First-principles data

Compound; Symmetry; System; Functional; Remark; Result; observed
Li-Mg-Cd compound Li4Mg3Cd; #166; -; DFT (r2SCAN); -; density of electronic states g(E) within roughly 0.4 eV on either side of the Fermi level 0.339 states/eV per atom; -
V3As2Se3; P-62m; Te substituting for As, 1 in 6; DFT (r2SCAN); "not the ground state; doubtful: it includes the strain energy of another functional's geometry"; energy of substitution -0.05 eV; -
aluminum gallium nitride (AlGa2N3); #36; -; DFT-PBE; -; mean bond length at the Al site for 4-fold coordination 1.902 Å; -
Cu-Au-Sn compound CuAuSn; -; (001) surface slab, thickness of about 13 Å, with substitution of the outermost Sn by In; DFT-PBE; -; WF 4.21 eV; -
Li4BrCl3; Pm-3m; -; DFT-PBEsol; -; "calculated density 2.587 g/cm^3; mean nearest-neighbor separation 2.580 Å; lattice constant a 5.160 Å; mean bond length at the Br site for 6-fold coordination 2.580 Å; mean bond length at the Cl site for 6-fold coordination 2.580 Å"; -
tantalum tin sulfide (TaSnS2); #194; selenium-on-sulfur substitution, substituted fraction x = 1/16; DFT-PBE; doubtful; density of electronic states g(E) within roughly 0.4 eV on either side of the Fermi level 0.280 states/eV per atom; -
nickel gallium antimonide (Ni2GaSb); #31; (100) surface, t_film = 7.3 Å; DFT-PBE; -; WF 4.51 eV; -
Si3GeSn2; #44; -; DFT-PBEsol; -; Debye temperature from elastic constants 350.1 K; -
Pb3MgSe2Te2; R-3m; neutral Pb-on-Se antisite, 32-atom cell; DFT-PBEsol; -; "mean radial shift ⟨Δr⟩ of the defect's first neighbours (negative if inward) 0.062 Å; largest host-atom relaxation distance 0.259 Å"; -
SiC; #160; neutral carbon vacancy, 54-atom supercell at -1% (111) epitaxial strain; DFT-PBE; -; "mean radial shift ⟨Δr⟩ of the defect's first neighbours (negative if inward) -0.016 Å; largest host-atom relaxation distance 0.046 Å"; -
Ge2Si; #8; neutral silicon antisite on the germanium site (next to 4 Ge), supercell of 30 atoms, under germanium-rich conditions; DFT-PBEsol; -; formation enthalpy 0.00 eV; -
β-H2NiO2; -; two-dimensional structure, 1-layer; DFT (LDA); -; ionization potential (IP) 2.22 eV; -
Au-Cu-Sn compound AuCuSn2; #164; -; revPBE+D3(BJ); -; density of electronic states g(E) within roughly 0.4 eV on either side of the Fermi level 0.342 states/eV per atom; -
α-CsCl; -; -; PET-OMAD-S (machine-learned potential); -; "polycrystalline P-wave velocity 2.774 km s⁻¹; polycrystalline transverse sound velocity 1.589 km s⁻¹; Debye temperature from elastic constants 163.0 K"; longitudinal speed of sound = 2.839 km/s (CsCl structure, polycrystal, derived from elastic constants and density, VRH average), transverse speed of sound = 1.586 km/s (CsCl type, 298 K, Hill average from single-crystal constants, ultrasonic pulse), Debye temperature = 159 K (from elastic constants)
Pt6CoPdSi8; Pm; -; DFT-PBEsol; -; "density of electronic states g(E) within roughly 0.4 eV on either side of the Fermi level 0.253 states/eV per atom; ΔE_mix vs. P21/m Pt3PdSi4 and P21/m Pt3CoSi4 1.723 meV per atom"; -
Ti-Ta-W compound TiTaW2; #35; (010) surface, t_film = 4.5 Å; DFT-PBE; doubtful: it includes the strain energy of another functional's geometry; γ_surf 2.67 J m⁻²; -
Ga2TeSe; #160; two-dimensional structure, 2L; revPBE+D3(BJ); -; cleavage energy 0.51 J m⁻²; -
Zr3Se2S4; #2; two-dimensional structure, 2L; r²SCAN+D3(BJ); -; cleavage energy 0.34 J m⁻²; -
orthorhombic NiGe; Pnma; (100) surface, 5.3 Å film; DFT-PBEsol; -; WF 4.52 eV; -
scandium indium aluminum oxide (ScInAl2O6); #146; neutral indium vacancy, 40 atoms/cell; DFT-PBEsol; -; "net spin magnetization integrated over the cell 3 Bohr magnetons; largest local spin magnetic moment μ_spin 0.441 Bohr magnetons"; -
zinc-blende GaAs; #216; (110) surface, t_film = 8.2 Å; HSE06@PBE; -; computed direct gap E_g,dir 1.742 eV; bulk GaAs (F-43m): band gap = 1.42 eV (300 K, bulk)
Nb2WCrN2; P4mm; -; PET-OMat-S (machine-learned potential); -; "Voigt–Reuss–Hill shear modulus 139.9 GPa; polycrystalline Young's modulus (Hill) 360.8 GPa; c11 469.1 GPa; c12 256.5 GPa; c13 163.3 GPa; c33 472.2 GPa"; -
cubic GaP; -; (110) surface, t_film = 9.6 Å; DFT-PBEsol; -; EA 4.46 eV; electron affinity = 3.74 eV ((110) face, photoemission ionisation energy less the band gap)
Sn6Al2Si13Ge21; #1; distant pair; PET-OMat-S (machine-learned potential); -; energy of the pair relative to the two isolated defects 0.066 eV; -